monoclinic AlGaIn2Sb4 in Cm, no. 8, biaxially strained by +1.5% in the (001) plane
functional: PBE
longest center-to-vertex distance in the Al coordination polyhedron: 2.747 Å
ε_⊥ (normal to the (001) plane): -1.216 %

monoclinic NbBiTe4 in P2_1/m, no. 11
functional: r2SCAN
volume per atom: 31.4 Å^3/atom

KLiTa2O6 in R3
functional: PBEsol
remark: doubtful
hole effective mass m_h* harmonically averaged over directions: 3.920 m_e

orthorhombic MnGe3Te4 in Cmmm, no. 65
functional: PBE
remark: doubtful
density of states within about 0.2 eV of the Fermi energy: 0.047 states/eV per atom
spin polarization near the Fermi level: 54.13 %

fcc Cu, +0.8% [111] uniaxial strain
functional: EAM (force field)
elastic strain energy: 0.452 meV atom⁻¹
axial stress under uniaxial loading (tensile positive): 1.532 GPa

cubic perovskite PbCsF3
functional: vdW-DF-cx
E_f: -2.68 eV atom⁻¹

cubic AlN in F-43m, no. 216
functional: PBE
mean clamped-ion dielectric constant: 4.621
static refractive index n(0) averaged over directions: 2.150
signed birefringence (n_ε − n_ω): 0.000
experiment: electronic permittivity = 4.2 (zinc blende); AlN (P63mc): refractive index = 2.1

LiCuBr2 in P-4m2, -0.75% biaxial strain in the (001) plane
functional: r²SCAN+D3(BJ)
volume per atom: 22.3 Å^3/atom

tetragonal GeSc2Se2Te2 in I-4m2, no. 119
functional: PBEsol
E_f: -0.96 eV atom⁻¹

TiTaAl2 in C2/m, +1.5% uniaxial strain along [010]
functional: LDA
volume per atom: 15.6 Å^3/atom

antifluorite Rb2S in Fm-3m, no. 225
functional: PBEsol
volume per atom: 37.5 Å^3/atom
experiment: volume = 37.31 Å³/atom (diffraction)

hexagonal SnO2 in P6_3/mmc, no. 194
functional: r²SCANh
calculated band gap E_g: 3.32 eV
experiment: SnO2 (rutile, P42/mnm): band gap = 3.7 eV

rhombohedral Au5RuGd3 in R-3, no. 148
functional: PBE+U
E_f: -0.55 eV atom⁻¹

AlB5N6 in P-62m, +1.5% uniaxial strain along [1-100]
functional: LDA
electron band mass: 0.93 m_e

MnN in I-4m2, +1.5% biaxial strain in the (001) plane, other dimensions held
functional: PBE
remark: doubtful
elastic strain energy: 4.512 meV atom⁻¹

trigonal MnCdTe2 in P-3m1, no. 164
functional: LDA
mean Fermi speed: 3.711 10⁵ m/s
spin polarization near the Fermi level: -10.04 %
largest local spin magnetic moment μ_spin: 3.814 Bohr magnetons